Calculated properties

DFT-r2SCAN gives Hg₃Na (Pm3̄m) an energy of formation of -0.2 eV per atom.
DFT-PBEsol gives AgBa (Cmcm) a phonon-limited resistivity at 300 K along the best direction of 17.68 μΩ cm, a ratio of the highest to the lowest resistivity by direction of 2.12, a phonon-limited resistivity at 77 K by Ziman's formula of 5.68 μΩ cm, a rise of the phonon-limited resistivity with temperature at 300 K of 0.34 % per K, a Drude lifetime of the electrons at 300 K of 13.6 fs and a plasma energy in PBEsol of 3.81 eV.
r2SCAN+rVV10 gives Ge₇Si (P4̄3m) a static permittivity of 16.
DFT-r2SCAN gives Be₂Pt₂YC (I4/mmm) a resistivity at 300 K of 8 μΩ cm.
DFT-r2SCAN predicts that Mo4C2H (Fd-3m) has a net moment of 0.0 μB per atom.
the Wannier-Mott model (on r2SCAN's masses and permittivity) predicts that GaMgLiAs₂ (Fdd2) has a radius of the exciton by the Wannier-Mott model of 61.5 Å and a binding energy of the exciton by the Wannier-Mott model of 0.013 eV.
DFT-r2SCAN predicts that TiHfSr₂O₆ (P2₁/c) has an energy of formation of -3.5 eV per atom.
DFT-r2SCAN gives β-GaAgO₂ a volume of 14 Å³ per atom. Experimentally, it has a volume of 13.59 Å³/atom (293 K, diffraction).
DFT-r2SCAN predicts that Th3NiGa2Al3 (P-62m) has a volume of 21 Å³ per atom.
DFT-r2SCAN predicts that TlHF₂ (I4/mcm) has a density of 6.61 g/cm³ and an energy above competing phases of -17 meV/atom.
DFT-PBEsol predicts that RhSr₂Li (Fm3̄m) has a volume of 26 Å³ per atom.
PBEsol, with HSE06's band energies predicts that Li₂NaH₃ (Cmc2₁) (carriers: holes) has a hole mobility from full matrix elements, along the best axis of 8 cm²/(V s), a weighted hole mobility, the mobility times the density-of-states mass to the power 3/2 of 45 cm²/(V s), a momentum relaxation time of holes of 5 fs, an acoustic phonons' share of the holes' resistance, to the nearest 5% of 30 % and a holes' density-of-states mass on HSE06's bands of 4.61 mₑ.
DFT-r2SCAN predicts that CsCl-type RuZr has a net moment of 0.0 μB per atom.
DFT-r2SCAN predicts that LiScO2 (I41/amd) has a volume of 10 Å³ per atom.
DFT-PBEsol gives Ba2AcN2 (P-3m1) a resistivity at 300 K of a square wire 8 nm wide of 98.6 μΩ cm.
DFT-r2SCAN gives SnGaKO₄ (Pmc2₁) a calculated least direct gap of 2.69 eV.